According to GLLB-SC, ZnCd3Te2Se2 [Amm2] (uniaxial strain ε = -1.2% along [001]) has a mean electron effective mass of 0.09 electron masses.
According to GFN1-xTB (tight binding), Ga5InP3As3 [Cm] (biaxially strained by -1.5% in the (001) plane) has an energy relative to the unstrained cell of 3.898 meV/atom and a mean in-plane stress, positive in tension of -1.813 GPa.
At the PET-OMat-S (machine-learned potential) level, YP [Fm-3m] (lattice fixed to that of ErP) (remark: without LO-TO splitting) shows a highest zone-center phonon frequency of 237 cm⁻¹.
At the Stillinger-Weber (force field) level, Zn3HgS4 [Pm] (at 4.5 GPa) shows a volume of 20.1 Å³ per atom.
According to WC, RhIr [Pmmm] has a density of states within about 0.2 eV of the Fermi level of 1.117 states/eV per atom.
Measurements on unstrained H2SeO4 (P212121) find a volume of 11.54 Å³/atom (diffraction). According to rev-vdW-DF2, H2SeO4 [P212121] (-0.5% uniaxial strain along [010]) has a volume of 11.3 Å³ per atom.
At the DFT-PBEsol level, Ta2LiNaS6 [Cmmm] shows a volume of 19.7 Å³ per atom.
At the revPBE+D3 level, Al4GeO8 [C2/m] shows a formation energy of -2.70 eV per atom.
At the optB88-vdW level, ZrSnSe4 [P2/m] shows a bulk modulus of 32 GPa.
According to DFT-HSE06, a sheet of Sb2S3 has an electron affinity of 4.91 eV.
According to DFT-PBE, PdNi3Ge4 [Pm] (+4.5% shear, axes [001] and [010]) has a density of states within about 0.2 eV of the Fermi level of 0.359 states/eV per atom, an energy relative to the unstrained cell of 5.590 meV/atom and a shear stress of 2.635 GPa.
At the PBE+D3(BJ) level, InB5N5P [Cm] shows a density of 2.986 g/cm³, a mean distance to the nearest neighbour of 1.549 Å, a lattice constant a of 13.12 Å, a lattice constant b of 2.528 Å, a β of the conventional cell of 116.7 ° and a mean distance from the In site to its first shell of neighbours of 2.148 Å.
Experiment gives Mo0.5W0.5S2 (alloy, P63/mmc) a smallest direct gap of 1.86 eV (300 K, A exciton transition energy, exciton binding not added). According to rev-vdW-DF2, MoWS4 [P-6m2] has a theoretical smallest direct gap of 1.498 eV.
At the DFT-r2SCAN level, TaFePb2O6 [Fm-3m] (ferromagnetically ordered) shows a formation energy of -2.01 eV per atom.
According to DFT-PBEsol, Ti2Ge [Fd-3m] has a theoretical band gap of 0.00 eV.
At the MACE-MPA-0 (machine-learned potential) level, PdNiFe2B4 [Pm] shows a shear modulus (Hill average) of 94.18 GPa and a Young's modulus (Hill average) of 248.9 GPa.